Simulation summary

1. Ni in Fm-3m, at 6 GPa: DFT-PBE volume 10.6 Å³/atom [measured: Ni (Fm-3m) at ambient pressure: volume 10.94 Å³/atom (diffraction)]
2. GaSc3Y3N7 in R3m: PET-OMat-S (machine-learned potential) shear modulus (Hill average) 92.48 GPa, Young's modulus (Hill average) 235.2 GPa, elastic constant C11 319.6 GPa, elastic constant C12 114.8 GPa, elastic constant C13 81.24 GPa, elastic constant C33 350.7 GPa